Task: estimate the PET-MAD-S 1.6+D3(BJ) (machine-learned potential) result for an isolated sheet of Nb$_{4}$SiTe$_{4}$ (Pbam) (2 ML).
Answer: cleavage energy 0.37 J/m2

Q: What does PBE give for Rh$_{3}$Co$_{2}$Ru$_{7}$ (P$\bar{6}$2m) (remark: doubtful: it includes the strain energy of another functional's geometry)?
A: The energy of formation is 0.08 eV/atom.

Q: What does PET-OMat-S+D3(BJ) (machine-learned potential) give for Sb2Te3 (R-3m)?
A: The volume is 31.9 Å³/atom.
Experimentally, Sb2Te3 (R-3m) has a volume of 31.97 Å³/atom (302 K, diffraction).

Q: What does PBEsol+D3(BJ) give for an isolated sheet of Bi$_{2}$Sb$_{4}$Se$_{6}$Te$_{3}$ (C2/m) (2 ML)?
A: The ionization energy is 5.08 eV.